PET-MAD-S 1.6 (machine-learned potential) predicts that CaSnS3 (calcium tin sulfide) in Cmcm, orthorhombic (constrained to the SrSnS3 lattice) has a G_VRH of 28.21 GPa, a Young's modulus (Voigt–Reuss–Hill average) of 70.67 GPa, a Poisson's ratio (Voigt–Reuss–Hill average) of 0.253, a longitudinal sound speed in the polycrystalline material of 4.829 km s⁻¹, a transverse acoustic velocity v_T in polycrystalline form of 2.778 km s⁻¹ and a Debye temperature Θ_D from the average sound velocity of 322.2 K.
r²SCAN gives PdCd in Pm-3m a V/N of 17.0 Å^3/atom. Experiment gives PdCd (P4/mmm) a volume of 16.64 Å³/atom (diffraction).
rVV10 predicts that C22F14 in C2/m (at 4 GPa) has a V/N of 10.5 Å^3/atom. Measurements on C22F14 (C2/m) at ambient pressure find a volume of 12.50 Å³/atom (diffraction).
GGA-PBEsol predicts that IrRh6In in P4/mmm (+1.5% uniaxial strain along [001]) has a computed band gap E_g of 0.00 eV.
r²SCAN predicts that H8NC3Cl in P21/c, monoclinic has a lowest ω_opt(Γ) (< 0 if imaginary) of 34.38 1/cm, a mean electronic dielectric constant ε_∞ of 2.442 and a direction-averaged n(0) of 1.563.
HSE predicts that CaTiPb2O6 in F-43m (on the lattice of SrTiPb2O6) has a ⟨d_NN⟩ of 2.146 Å and an average of the 12 shortest interatomic distances from the Ca site of 2.872 Å.
GAM predicts that Ga2Sb4N3P3 in P3m1, trigonal has a V/N of 22.4 Å^3/atom.
rVV10 predicts that C9H5N in P-1, triclinic (under an applied pressure of 1.5 GPa) has a V/N of 9.8 Å^3/atom. Experiment gives C9H5N (P-1) at ambient pressure a volume of 11.57 Å³/atom (173 K, diffraction).
SOGGA11 gives LaGeTeO6 in P312, trigonal a formation energy from the elements of -1.58 eV atom⁻¹.
AM05 gives PbHfS3 (lead hafnium sulfide) in R3m, rhombohedral a computed minimum direct energy gap of 1.626 eV.
MACE-MPA-0 (machine-learned potential) gives intermetallic Sc2Fe17 in R-3m, rhombohedral a bulk modulus B of 102 GPa.
vdW-DF-C09 predicts that ordered GeS1.5Se0.5 in Cm, monoclinic has a hole effective mass m_h* harmonically averaged over directions of 1.261 m₀.